DFT results

Compound; Space group; Case; Theory; Remark; Result; measured
CSe2; P42/mnm; at 1.5 GPa; HSE06+D3(BJ); -; computed E_gap 2.41 eV; -
C10H6As4S4; Fmmm; -; rVV10; without LO-TO splitting; ω_max(Γ) 3087 1/cm; -
ordered Cs0.75Rb0.25Br; Im-3m; -; PET-MAD-S 1.6 (machine-learned potential); -; lowest Γ-point phonon frequency excluding acoustic modes (imaginary reported as negative) 33.12 1/cm; -
C6H2B2Cl2Se4; P-1; -; r²SCAN+D3(BJ); -; E_form -0.14 eV/atom; -
Hf2Ge; I4/mcm; -1.6% biaxial strain parallel to (110); r²SCAN+SOC; doubtful; total energy per atom referenced to zero strain 9.337 meV atom⁻¹; -
SrCaAu2In2; P-3m1; -; OFR2; -; mean atomic volume 24.9 Å³ per atom; -
SrCu6F8; R-3; -; GW (G0W0@PBEsol); -; computed E_gap 1.37 eV; -
strontium orthogermanate; Fddd; +1.6% [100] uniaxial strain, lateral dimensions fixed; PET-OMAD-S+D3(BJ) (machine-learned potential); -; "total energy per atom referenced to zero strain 1.832 meV atom⁻¹; longitudinal stress in uniaxial tension (+) or compression (−) 2.331 GPa"; -
wolframite-type MgWO4; P2/c; -0.5% biaxial strain in the (001) plane; DFT (LDA); doubtful; hole effective mass (harmonic mean over directions) 3.962 m_0; -
Y2Ni6AlTl3; C2/m; +1% biaxial strain parallel to (100); PET-OMat-S (machine-learned potential); -; mean atomic volume 17.5 Å³ per atom; -
Ga2CrTeO8; Cmmm; -1.2% biaxial strain parallel to (001); TM; -; "maximum spin magnetic moment on a single atom 1.964 Bohr magnetons; total energy per atom referenced to zero strain 3.774 meV atom⁻¹; half-trace of the in-plane stress tensor (compression negative) -4.631 GPa"; -
ordered AgGaSe1.5S0.5; Fmm2; fixed In2Ga2Se3S cell; DFT-HSE06; doubtful: the cells may differ in a second way, such as a distortion that only some of them made, so their differences needn't come from the stated change; computed E_gap 1.23 eV; -
Li2ZrBr6; P-31m; -; rev-vdW-DF2; -; lowest Γ-point phonon frequency excluding acoustic modes (imaginary reported as negative) 63.39 1/cm; -
ordered Ba0.5Sr0.5Tl2O2; P2/m; -; rVV10; -; compression modulus 39 GPa; -
FePt3Ni8; P2/m; -; BEEF-vdW; doubtful: it includes the strain energy of another functional's geometry; E_form -0.07 eV/atom; -
ScInSi2; P-3m1; -; DFT-PBEsol; -; E_form -0.23 eV/atom; -
TaRu; P4/mmm; -1.5% uniaxial strain along [001]; PET-OMat-S (machine-learned potential); -; mean atomic volume 15.9 Å³ per atom; unstrained TaRu (P4/mmm): volume 15.37 Å³/atom (diffraction)
TiW2NiSi4; Pm; -; DFT-r2SCAN; -; density of states within about 0.2 eV of the Fermi energy 0.611 states/eV per atom; -
Ge2RhSe2Te2; C2/m; -; r²SCAN+rVV10; doubtful: it includes the strain energy of another functional's geometry; E_form -0.27 eV/atom; -
ordered Cd0.25Zn0.75O; R-3m; +2% biaxial strain parallel to (0001); DFT-PBEsol; -; "optical absorption threshold at 10 per micron 2.437 eV; 589 nm reflectivity 21.09 %; index of refraction n for 589 nm light 2.651; extinction coefficient at 589 nm 0.329; index of refraction n for 193 nm light 2.287; extinction coefficient at 193 nm 0.997"; -
CsSe3Cl; R3m; -; MACE-MPA-0 (machine-learned potential); doubtful: it relaxed to a cell whose proportions differ from the given one's by over 8%; E_form -0.48 eV/atom; -
ordered Hg0.375Zn0.625S0.875Se0.125; P3m1; -; PET-MAD-S 1.6 (machine-learned potential); -; mean atomic volume 22.3 Å³ per atom; -
Sr4PSbICl; P-1; P-1 ordering; DFT-HSE06; -; computed E_gap 1.99 eV; -
Gd3In5O12; Ia-3d; -; DFT-r2SCAN; -; "maximum spin magnetic moment on a single atom 6.954 Bohr magnetons; isotropic Poisson ratio (VRH) 0.322; longitudinal acoustic velocity (polycrystalline average) 5.435 km/s; speed of sound (shear waves, polycrystal) 2.785 km/s; Θ_D (elastic) 385.2 K"; -